Simulation summary

MACE-MPA-0 (machine-learned potential) predicts that Ru3Ni (space group Pmm2) has a lowest zone-center optical phonon frequency (negative if imaginary) of 110.4 1/cm.

r²SCAN gives Ti2Pt2Ni2InAl (space group P-4m2) (remark: without LO-TO splitting) a highest-frequency Γ mode without LO–TO splitting of 327 1/cm.

LDA gives Mo4Cu3Pt (space group Fmm2) (remark: doubtful: it includes the strain energy of another functional's geometry) a formation enthalpy of 0.1 eV/atom.

HSE06 gives PtAu3 (space group P4/mmm) a density of states N(E) averaged over approximately E_F ± 0.2 eV of 0.286 states/eV per atom and an avg. Fermi velocity v_F of 11.80 10⁵ m/s.

PBEsol gives RhPt2Ga2 (space group P-3m1) a lowest zone-center optical phonon frequency (negative if imaginary) of 97.04 1/cm.

PBEsol predicts that CrTiSi2C4 (space group P3m1) (remark: without LO-TO splitting) has a highest-frequency Γ mode without LO–TO splitting of 820 1/cm.

PET-MAD-S 1.6 (machine-learned potential) predicts that RuCu2Al3 (space group P-3m1) has a lowest zone-center optical phonon frequency (negative if imaginary) of 123.1 1/cm.

r2SCAN+D3(BJ) gives beta-vanadium pentoxide (space group P21/m) (under uniaxial strain of +1.2% in the [100] direction) an a of 6.343 Å, a unit-cell parameter b of 3.526 Å, a lattice parameter c of 7.074 Å, a volumetric mass density of 3.819 g/cm^3, a ⟨d_NN⟩ of 1.688 Å and a minimum first-shell distance around O of 1.560 Å. Measurements on V2O5 (P21/m) find a = 7.102, b = 3.567, c = 6.274 Å (powder X-ray diffraction, on the paper's own axes). Measurements on unstrained V2O5 (Pmmn) find a density of 3.35 g/cm³ (298 K).

TM predicts that Fe3Cd (space group Cmmm) (remark: doubtful: a reported test of magnetic order or of stability may not show what is said of it) has a magnetic moment per atom of 1.9 μ_B/atom.

BLYP predicts that ordered Sr0.5Ca0.5CO3 (space group R-3) has an electron band mass of 0.79 m₀.

mBJ predicts that ordered CdS0.8Se0.2 (space group Cm) has a calculated band gap of 2.4 eV.

LDA (VWN) gives Ti2As (space group P4/nmm) (constrained to the Sc2As lattice) a calculated band gap of 0.0 eV.

HSE12s predicts that NaZnAsO4 (space group I-4) has a calculated lowest direct bandgap of 5.629 eV.

r²SCAN predicts that tantalum pentoxide (Ta2O5) (space group Pbam) has a mean atomic volume of 17 A^3/atom. Experimentally, Ta2O5 (Pmmm) has a volume of 12.73 Å³/atom (diffraction).

PBEsol predicts that Nb2W3Al (space group R-3m) (constrained to the Nb2V3Al lattice) has a density of states N(E) averaged over approximately E_F ± 0.2 eV of 0.460 states/eV per atom, a ħω_p,ab of 5.122 eV, a mean ρ_0 × λ over crystal directions of 11.24 10⁻¹⁶ Ω m², a basal-plane ρλ of 10.59 10⁻¹⁶ Ω m² and a ρ × λ parallel to the c axis of 12.81 10⁻¹⁶ Ω m².

PBEsol gives In2Al2P3As (space group P-4m2) a calculated lowest direct bandgap of 1.091 eV.

PBEsol predicts that NaGaH (space group R-3m) has an elastic constant C44 of 16.52 GPa, a Hill-averaged Poisson ratio of 0.213, a v_L (polycrystal) of 4.433 km s⁻¹, a polycrystalline shear wave velocity of 2.675 km s⁻¹ and a θ_D from elastic constants of 342.6 K.

HSE06 predicts that vanadium aluminum carbide MAX phase (space group P63/mmc) (under uniaxial strain of -1% in the [11-20] direction) has a calculated band gap of 0.0 eV. In experiments on unstrained V2AlC (MAX phase, P63/mmc), the band gap is 0 eV (a metal, no gap).

LDA predicts that Cu3AgCl4 (space group I-42m) (under biaxial strain of +0.8% in the (001) plane) has a ΔE vs. the undeformed cell of 0.186 meV per atom and a direction-averaged in-plane stress σ_ip (positive for tension) of 0.194 GPa.

HSEsol gives Ba2V3O9 (space group P21) a maximum site-projected spin moment of 0.771 μB.

PBEsol predicts that ordered Ba0.25Sr0.75HP (space group Imm2) has a mean atomic volume of 22 A^3/atom.

HSE06 predicts that LaAu2Cd2 (space group I4/mmm) has a calculated band gap of 0.0 eV.

mTASK predicts that MgCu2SiSeTe3 (space group Cm) (under biaxial strain of +0.75% in the (001) plane) has a calculated band gap of 1.8 eV.

PBEsol gives Ni3InSn2 (space group P6/mmm) (under biaxial strain of +3% in the (0001) plane) a lowest zone-center optical phonon frequency (negative if imaginary) of 85.26 1/cm.

rigid-ion Morse (force field) predicts that ordered Sr0.5Ca0.5O (space group Pnma) has a lowest zone-center optical phonon frequency (negative if imaginary) of 36.45 1/cm.

HSE12s gives TaTiGe (space group I4/mmm) (remark: without LO-TO splitting) a highest-frequency Γ mode without LO–TO splitting of 416 1/cm.

r²SCAN predicts that ordered Hf0.25Zr0.5Ti0.25O2 (space group Cmmm) has an incompressibility of 223 GPa.

HSE06 gives ScNi4Pb (space group Cmmm) (on the lattice of ScNi4Ga) a calculated band gap of 0.0 eV.

r²SCAN predicts that AgCuIn2Se4 (space group I-42m) has a mean atomic volume of 26 A^3/atom.

HSE06 gives D022 NbPd3 (space group I4/mmm) (+3.6% shear, axes [110] and [001]) a density of states N(E) averaged over approximately E_F ± 0.2 eV of 0.336 states/eV per atom, an avg. Fermi velocity v_F of 5.922 10⁵ m/s, a ΔE vs. the undeformed cell of 7.096 meV per atom and a shear stress of 4.182 GPa.

SCAN+rVV10 predicts that Ru4Al3Si (space group Pmmm) has a formation enthalpy of -0.9 eV/atom.

PET-OMat-S (machine-learned potential) gives Sc2Co5IrB4 (space group Cmmm) a Hill shear modulus of 113.4 GPa, a Young's modulus E in the Hill approximation of 290.9 GPa, a highest zone-center phonon frequency of the computed cell of 753.2 1/cm, a Hill-averaged Poisson ratio of 0.283, a v_L (polycrystal) of 6.850 km s⁻¹ and a polycrystalline shear wave velocity of 3.770 km s⁻¹.